Computed values

DFT (r2SCAN) gives samarium aluminate (SmAlO3) (Pnma) an ion-clamped dielectric constant of 4.09. r²SCAN0 gives DyVO4 (I41/amd) an average volume per atom of 13 Å³ per atom. Experimentally, it has a volume of 13.34 Å³/atom (diffraction). hybrid DFT (HSE06) gives α-cesium chloride a highest zone-centre mode frequency (LO/TO splitting included) of 149 cm-1 and a zone-center LO phonon frequency of 149 cm-1. Experimentally, it has a zone-centre LO phonon of 160 cm⁻¹ (CsCl type). AM05 gives europium oxysulfate (Eu2O2(SO4)) (C2/c) a unit cell dimension a of 13.604 Å, a lattice parameter b of 4.211 Å, a c-axis lattice parameter of 8.174 Å and an interaxial angle β of 107.90 °. vdW-DF-cx predicts that Cs3Cu2I5 (Pnma) has a unit cell dimension a of 10.051 Å, a lattice parameter b of 11.553 Å and a c-axis lattice parameter of 14.113 Å. In experiments on Cs3Cu2I5 (Pnma), a = 10.174, b = 11.653, c = 14.362 Å (diffraction, on the paper's own axes). BEEF-vdW, with its ensemble's spread gives TmPt2 (Fd-3m) a ΔHf of -1.1 eV atom⁻¹. DFT (PBE) gives FeB-type NiY (Pnma) an average volume per atom of 20 Å³ per atom. As measured, it has a volume of 20.34 Å³/atom (diffraction). rev-vdW-DF2 predicts that Rb2In2Te6O16 (P-1) has a unit cell dimension a of 5.794 Å, a lattice parameter b of 7.594 Å, a c-axis lattice parameter of 11.130 Å, an α of 79.90 °, an interaxial angle β of 89.32 ° and an interaxial angle gamma of 69.81 °. revPBE+D3 predicts that B1 barium sulfide has a C33 of 101 GPa, a C44 of 16.7 GPa and a C66 of 16.7 GPa. BLYP predicts that monoclinic gallium oxide has a bulk modulus B of 146 GPa. Experimentally, it has a bulk modulus of 185 GPa (β, 298 K, Voigt average of measured single-crystal stiffnesses). PET-OMATPES (a learned potential that was trained on r²SCAN), at its own relaxed structure and not DFT's gives L12 Pt3Sc (Pm-3m) a ΔHf of -1.1 eV atom⁻¹. Experiment gives it a formation enthalpy of -380 kJ/mol, or -0.98 eV/atom. DFT (LDA) predicts that alpha-tin selenide has an ion-clamped dielectric constant of 26.0. Experiment gives it an electronic permittivity of 16 (single crystal, along c, 295 K, far-infrared reflectance).